{"compound": "FeTe (iron telluride)", "space_group": "Cmme", "system": "+2.4% equibiaxial strain in (001)", "method": "rev-vdW-DF2", "volume [Å³ per atom]": 22.5, "experimental value": "unstrained FeTe (P63/mmc): volume = 17.67 Å³/atom (diffraction)"}
{"compound": "Se (selenium)", "space_group": "P3_121", "method": "r²SCAN+D3(BJ)-ATM", "remark": "doubtful: it relaxed to a cell whose proportions differ from the given one's by over 8%", "hole mass (harmonic mean over directions) [m_e]": 0.413, "shear modulus (Hill average) [GPa]": 10.15, "Young's modulus (Hill average) [GPa]": 25.71, "elastic constant C11 [GPa]": 19.31, "elastic constant C12 [GPa]": 7.31, "experimental value": "hole mass = 1.4 m_e (trigonal, density-of-states), shear modulus = 6.46 GPa (gray), Young's modulus = 23.4 GPa (hexagonal, isotropic average from single-crystal elastic constants, ultrasonics), C11 = 18.6 GPa (trigonal, single crystal, 298 K), C12 = 7.1 GPa (hexagonal, single crystal, 300 K)"}
{"compound": "rock-salt hafnium nitride", "space_group": "Fm-3m", "system": "+2.25% equibiaxial strain in (001)", "method": "r2SCAN meta-GGA", "remark": "without LO-TO splitting", "top optical phonon [cm⁻¹]": 520}
{"compound": "bismuth-IV", "space_group": "Cmce", "system": "-1% equibiaxial strain in (001)", "method": "DFT (PBE)", "computed band gap [eV]": 0.00, "experimental value": "Bi (phase not stated): band gap = 0.8 eV (monolayer, planar honeycomb bonded to SiC(0001), topologically nontrivial gap)"}